Computed values

We ran hybrid DFT (HSE06) on Hf3 Si1 (I-4) and found that its volume is 20.1 Å³/atom.
We ran rigid-ion Morse (force field) on ZrSnSi2O8 (I-4) (+1.5% biaxial strain in the (001) plane) and found that its volume is 10.1 Å³/atom.
When hexagonal Ta2N (P-31m) (biaxial ε∥ = -0.75%, (0001) plane) is calculated with DFT (LDA), the volume is 12.7 Å³/atom.
We ran DFT (r2SCAN) on Sc2TiCu (P4/mmm) (-1.5% uniaxial strain along [001]) and found that its volume is 18.8 Å³/atom.
We ran DFT-PBEsol on Au6 Cd1 (R-3) (under an applied pressure of 5 GPa) and found that its volume is 17.1 Å³/atom.
When unstrained AgCNS (Pnnm) is measured, the volume is 20.16 Å³/atom (diffraction). When orthorhombic AgCNS (biaxial ε∥ = +1%, (001) plane) is calculated with PET-OMat-S (machine-learned potential), the volume is 22.1 Å³/atom.
We ran DFT (LDA) on N (P63/mmc) and found that its volume is 17.6 Å³/atom.
We ran DFT (r2SCAN) on As3 Sc2 Y1 (I4/mmm) and found that its volume is 22.1 Å³/atom.
We ran DFT-PBEsol on In1 Pd3 Sn2 (P63/mmc) and found that its volume is 20.0 Å³/atom.
When Al3 Co4 Ga1 (P4/mmm) (under an applied pressure of 10 GPa) is calculated with SevenNet-0 (machine-learned potential), the volume is 11.2 Å³/atom.
When Ba1 La2 Mg1 S5 (I4/mcm) is calculated with PET-OMat-S (machine-learned potential), the volume is 25.1 Å³/atom.
We ran PET-OMat-S (machine-learned potential) on Mn1 Rh2 Ti1 (Pmmm) and found that its volume is 14.4 Å³/atom.
We ran r²SCAN-L on NbCu2 (Fd-3m) (remark: doubtful: the cell isn't fully relaxed) and found that its volume is 13.8 Å³/atom.
We ran MACE-MPA-0+D3(BJ) (machine-learned potential) on Al6 Ga1 N8 Sc1 (P3m1) (uniaxial strain ∥ [0001]: +1.2%) and found that its volume is 11.1 Å³/atom.
As measured, ZnS (P63mc) has a volume of 19.71 Å³/atom (8-layer polytype, diffraction). When 8H-ZnS (P63mc) (initial space group P63mc) is calculated with hybrid DFT (HSE06), the volume is 19.9 Å³/atom.
We ran r²SCAN+D4 on MgHg2Zn3Se6 (Pmm2) (at 2 GPa) and found that its volume is 24.4 Å³/atom.
When Mo2 Se6 W1 (P-6m2) (biaxial ε∥ = -1.5%, (0001) plane) is calculated with PET-OMAD-S+D3(BJ) (machine-learned potential), the volume is 18.9 Å³/atom.
Experiment gives Ge1 Ti1 Y1 (I4/mmm) a volume of 20.85 Å³/atom (diffraction). When Ge1 Ti1 Y1 (I4/mmm) is calculated with PET-OMat-S (machine-learned potential), the volume is 21.1 Å³/atom.
When Cd3ZnTe4 (R3m) is calculated with DFT-PBEsol, the volume is 32.7 Å³/atom.
Experimentally, unstrained O1 Zr3 (R-3c) has a volume of 17.83 Å³/atom (diffraction). When O1 Zr3 (R-3c) (uniaxial strain ∥ [11-20]: +1.5%) is calculated with DFT (r2SCAN), the volume is 18.1 Å³/atom.
We ran DFT-PBEsol on SrCuAs (P63/mmc) and found that its volume is 21.7 Å³/atom.
We ran PET-OMat-S+D3(BJ) (machine-learned potential) on Bi1 Br1 Ca4 Te2 (I4/mmm) and found that its volume is 31.0 Å³/atom.
When Ga4 In4 Se7 Te1 (P3m1) is calculated with rev-vdW-DF2, the volume is 28.1 Å³/atom.
We ran HSE12 on Cr2 Fe1 Pt9 (P4/mmm) and found that its volume is 14.9 Å³/atom.